MoTaC2 (P-3m1) | PW91 | electronic density of states near the Fermi level (within about 0.2 eV) 0.571 states/eV per atom | average Fermi velocity 3.896 10⁵ m/s
rock-salt CdO, +2.4% uniaxial strain along [111] | SCAN | electronic density of states near the Fermi level (within about 0.2 eV) 0.016 states/eV per atom
HfWCN (P3m1) | r2SCAN meta-GGA | electronic density of states near the Fermi level (within about 0.2 eV) 0.372 states/eV per atom | average Fermi velocity 3.622 10⁵ m/s | Drude plasma energy ħω_p averaged over directions 3.652 eV | ab-plane unscreened plasma frequency 4.384 eV | intraband plasma energy for polarisation parallel to the c axis 1.254 eV | direction-averaged ρλ 15.51 10⁻¹⁶ Ω m²
Hf2Ge (I4/mcm), -1.2% biaxial strain in the (001) plane | GGA-PBEsol (remark: doubtful: the k-mesh, or the interpolation on it, may be too coarse) | electronic density of states near the Fermi level (within about 0.2 eV) 0.422 states/eV per atom
V (Im-3m), +1% uniaxial strain along [001] | r2SCAN meta-GGA | electronic density of states near the Fermi level (within about 0.2 eV) 1.666 states/eV per atom | average Fermi velocity 4.120 10⁵ m/s | Drude plasma energy ħω_p averaged over directions 8.188 eV | ab-plane unscreened plasma frequency 8.218 eV | intraband plasma energy for polarisation parallel to the c axis 8.128 eV | direction-averaged ρλ 3.519 10⁻¹⁶ Ω m² [measured: unstrained V (Im-3m): plasma energy 5.2 eV, plasma energy 4.9 eV (295 K, Drude fit)]
body-centered tetragonal In, +4.5% shear strain between [001] and [100] | GGA-PBE | electronic density of states near the Fermi level (within about 0.2 eV) 0.459 states/eV per atom | average Fermi velocity 14.28 10⁵ m/s | E_strain 1.119 meV per atom | shearing stress (τ) 0.316 GPa
ScAu2 (I4/mmm) | LDA (VWN) | electronic density of states near the Fermi level (within about 0.2 eV) 0.358 states/eV per atom | average Fermi velocity 5.736 10⁵ m/s
gamma-TiCu (P4/nmm), at 6 GPa | DFT-LDA | electronic density of states near the Fermi level (within about 0.2 eV) 0.578 states/eV per atom | average Fermi velocity 3.981 10⁵ m/s
RuWMo2 (Fm-3m), on the lattice of NbWMo2 | DFT-LDA | electronic density of states near the Fermi level (within about 0.2 eV) 1.319 states/eV per atom | average Fermi velocity 3.499 10⁵ m/s
TiVC2 (P4/mmm) | WC | electronic density of states near the Fermi level (within about 0.2 eV) 0.414 states/eV per atom | average Fermi velocity 4.409 10⁵ m/s
D022 VAl3, +3% biaxial strain in the (001) plane, other dimensions held | GGA-PBE (remark: doubtful) | electronic density of states near the Fermi level (within about 0.2 eV) 0.229 states/eV per atom
InSe (Fm-3m), on the lattice of InTe | PBEsol+D3 | electronic density of states near the Fermi level (within about 0.2 eV) 0.580 states/eV per atom | average Fermi velocity 7.362 10⁵ m/s
B2 AuZn | DFT-LDA | electronic density of states near the Fermi level (within about 0.2 eV) 0.232 states/eV per atom | average Fermi velocity 14.64 10⁵ m/s
A15 Ti3Sb | GGA-PBEsol | electronic density of states near the Fermi level (within about 0.2 eV) 1.635 states/eV per atom | Hill-averaged shear modulus G_H 28.10 GPa | Young's modulus (Voigt–Reuss–Hill average) 78.62 GPa | second-order elastic constant C11 223.1 GPa | second-order elastic constant C12 83.18 GPa | second-order elastic constant C44 13.59 GPa
cubic ReO3 (Pm-3m), at 10 GPa | GGA-PBEsol | electronic density of states near the Fermi level (within about 0.2 eV) 0.206 states/eV per atom | average Fermi velocity 9.121 10⁵ m/s | Hill-averaged shear modulus G_H 137.1 GPa | Young's modulus (Voigt–Reuss–Hill average) 357.7 GPa | second-order elastic constant C11 770.9 GPa | second-order elastic constant C12 70.96 GPa [measured: ReO3 (ReO3 type, Pm-3m) at ambient pressure: C11 570 GPa (single crystal, 303 K, free vibration resonance), C12 7 GPa (single crystal, 303 K, free vibration resonance); ReO3 (cubic, Pm-3m) at ambient pressure: shear modulus 125.76 GPa (293 K, Hill average from single-crystal elastic constants, resonance)]
rock-salt HfC, +3% uniaxial strain along [001] | r2SCAN meta-GGA | electronic density of states near the Fermi level (within about 0.2 eV) 0.122 states/eV per atom | Drude plasma energy ħω_p averaged over directions 3.642 eV | ab-plane unscreened plasma frequency 3.657 eV | intraband plasma energy for polarisation parallel to the c axis 3.611 eV | direction-averaged ρλ 28.64 10⁻¹⁶ Ω m² | basal-plane ρλ 28.51 10⁻¹⁶ Ω m²
Al2Cu (P-3m1) | GGA-PBEsol | electronic density of states near the Fermi level (within about 0.2 eV) 0.269 states/eV per atom | average Fermi velocity 9.385 10⁵ m/s | Hill-averaged shear modulus G_H 56.24 GPa | Young's modulus (Voigt–Reuss–Hill average) 143.1 GPa | second-order elastic constant C11 149.0 GPa | second-order elastic constant C12 60.06 GPa [measured: Al2Cu (I4/mcm): shear modulus 41.4 GPa (4.2 K, ultrasonic pulse-echo), Young's modulus 103 GPa]
AgCd (Pm-3m) | DFT-LDA | electronic density of states near the Fermi level (within about 0.2 eV) 0.242 states/eV per atom | average Fermi velocity 14.78 10⁵ m/s | Hill-averaged shear modulus G_H 22.04 GPa | Young's modulus (Voigt–Reuss–Hill average) 62.14 GPa | second-order elastic constant C11 118.1 GPa | second-order elastic constant C12 113.5 GPa
rutile IrO2 | MS2 | electronic density of states near the Fermi level (within about 0.2 eV) 0.484 states/eV per atom
gamma-TiAl, +2% uniaxial strain along [110] | r2SCAN meta-GGA | electronic density of states near the Fermi level (within about 0.2 eV) 0.798 states/eV per atom | average Fermi velocity 4.091 10⁵ m/s | Drude plasma energy ħω_p averaged over directions 5.002 eV | direction-averaged ρλ 8.994 10⁻¹⁶ Ω m² | E_strain 2.913 meV per atom | applied uniaxial stress (σ > 0 for tension) 2.785 GPa
CuZn (Pm-3m), on the lattice of AuZn | DFT-LDA | electronic density of states near the Fermi level (within about 0.2 eV) 0.279 states/eV per atom | average Fermi velocity 13.23 10⁵ m/s
hR3-CaSi2 | AM05 | electronic density of states near the Fermi level (within about 0.2 eV) 0.253 states/eV per atom | average Fermi velocity 4.080 10⁵ m/s
rock-salt TiN, +0.8% uniaxial strain along [111] | GGA-PBEsol | electronic density of states near the Fermi level (within about 0.2 eV) 0.403 states/eV per atom | average Fermi velocity 7.305 10⁵ m/s | Drude plasma energy ħω_p averaged over directions 7.879 eV | ab-plane unscreened plasma frequency 7.926 eV | intraband plasma energy for polarisation parallel to the c axis 7.786 eV | direction-averaged ρλ 5.970 10⁻¹⁶ Ω m² [measured: unstrained TiN (Fm-3m): plasma energy 7 eV]
HfTiWC2 (R3m) | r²SCAN+SOC | electronic density of states near the Fermi level (within about 0.2 eV) 0.229 states/eV per atom